First-principles data

[GGA-PBEsol] stannite-type CuZn2GaS4: theoretical smallest direct gap = 1.235 eV
[GGA-PBEsol] Sr6GeN2S (space group P4/mmm) (remark: doubtful: the gap is so narrow that the bands may be crossed or inverted): theoretical smallest direct gap = 0.019 eV
[RPBE] CuAu-ordered In0.5Ga0.5P, -1.5% biaxial strain in the (001) plane: theoretical smallest direct gap = 0.963 eV [expt.: unstrained In0.5Ga0.5P (alloy, F-43m): band gap 1.9 eV (295 K)]
[HSE] Sc2SeTe2, 2D sheet: theoretical smallest direct gap = 1.954 eV